{"formula": "triclinic Na6P4O10·4H2O", "sg": "P-1", "xc": "r2SCAN+rVV10", "volume [Å³ per atom]": 11.0}
{"formula": "monoclinic Rb2PbSn", "sg": "C2/c", "xc": "r2SCAN+rVV10", "volume [Å³ per atom]": 43.0}
{"formula": "trigonal Bi2MnO6", "sg": "P312", "xc": "DFT (r2SCAN)", "volume [Å³ per atom]": 13.2}
{"formula": "tetragonal TiPtCu2", "sg": "I4/mmm", "xc": "DFT (r2SCAN)", "volume [Å³ per atom]": 13.6}
{"formula": "monoclinic V3Fe3Sn4", "sg": "Cm", "xc": "DFT (r2SCAN)", "volume [Å³ per atom]": 17.4}
{"formula": "monoclinic Au2GeMoO6", "sg": "P2_1/m", "xc": "DFT (r2SCAN)", "volume [Å³ per atom]": 15.6}
{"formula": "GeTeSe", "sg": "F-43m", "xc": "r2SCAN+rVV10", "volume [Å³ per atom]": 25.3}
{"formula": "trigonal Na3Os5Pb2", "sg": "P-3m1", "xc": "DFT (r2SCAN)", "volume [Å³ per atom]": 21.4}
{"formula": "monoclinic ScSnSbS5", "sg": "P2_1/m", "xc": "r2SCAN+rVV10", "volume [Å³ per atom]": 23.9}
{"formula": "hexagonal La2PtBiSb", "sg": "P-6m2", "xc": "r2SCAN+D4", "volume [Å³ per atom]": 30.6}
{"formula": "Fe4Pd3Pt9", "sg": "R3m", "xc": "DFT (r2SCAN)", "volume [Å³ per atom]": 14.6}
{"formula": "orthorhombic TbMnO3", "sg": "Pnma", "xc": "DFT (r2SCAN)", "volume [Å³ per atom]": 11.3, "experiment": "volume = 11.43 Å³/atom (diffraction)"}
{"formula": "Pt4CuSb3", "sg": "P1", "xc": "r2SCAN+rVV10", "volume [Å³ per atom]": 18.6}
{"formula": "triclinic KGa2Te6Cl9", "sg": "P1", "xc": "r2SCAN+rVV10", "volume [Å³ per atom]": 33.2}
{"formula": "tetragonal Mn5FeGe2", "sg": "P-4m2", "xc": "DFT (r2SCAN)", "volume [Å³ per atom]": 13.1}
{"formula": "Nb5Fe3", "sg": "I4/mcm", "xc": "DFT (r2SCAN)", "volume [Å³ per atom]": 15.8}
{"formula": "Ca2Bi2O2Se3", "sg": "C2/m", "xc": "DFT (r2SCAN)", "volume [Å³ per atom]": 23.1}
{"formula": "orthorhombic KBa2SrCrTiRu2O12", "sg": "Cmme", "xc": "r2SCAN+U", "volume [Å³ per atom]": 12.3}
{"formula": "orthorhombic ZrVGe2", "sg": "Cmcm", "xc": "DFT (r2SCAN)", "volume [Å³ per atom]": 16.9}
{"formula": "monoclinic W6Co5Al2", "sg": "C2/m", "xc": "DFT (r2SCAN)", "volume [Å³ per atom]": 13.1}
{"formula": "monoclinic Mg2TaO4", "sg": "Cm", "xc": "DFT (r2SCAN)", "volume [Å³ per atom]": 11.3}
{"formula": "monoclinic ScHf(CN2)2N", "sg": "C2", "xc": "HSE06+D3", "volume [Å³ per atom]": 12.0}
{"formula": "LiNiOF", "sg": "Pmc21", "xc": "r2SCAN+U", "volume [Å³ per atom]": 9.1}
{"formula": "Mn4Rh2PdPt", "sg": "I4/mmm", "xc": "DFT (r2SCAN)", "volume [Å³ per atom]": 14.2}
{"formula": "monoclinic GeBN2Cl", "sg": "P2_1", "xc": "r2SCAN+rVV10", "volume [Å³ per atom]": 17.1}
{"formula": "monoclinic TiTeF8", "sg": "P2_1", "xc": "r2SCAN+rVV10", "volume [Å³ per atom]": 13.8}
{"formula": "FePdAl2", "sg": "Fm-3m", "xc": "DFT (r2SCAN)", "volume [Å³ per atom]": 13.2}
{"formula": "orthorhombic InBH4", "sg": "Cmcm", "xc": "DFT (r2SCAN)", "volume [Å³ per atom]": 12.2}
{"formula": "tetragonal SrLa2Te4", "sg": "I-42d", "xc": "DFT (r2SCAN)", "volume [Å³ per atom]": 33.7}
{"formula": "monoclinic BaAu3GaS4", "sg": "C2/m", "xc": "DFT (r2SCAN)", "volume [Å³ per atom]": 26.5}
{"formula": "CaSi2Sb", "sg": "P21", "xc": "DFT (r2SCAN)", "volume [Å³ per atom]": 25.8}
{"formula": "cubic LuRu2Sb", "sg": "Fm-3m", "xc": "DFT (r2SCAN)", "volume [Å³ per atom]": 16.9}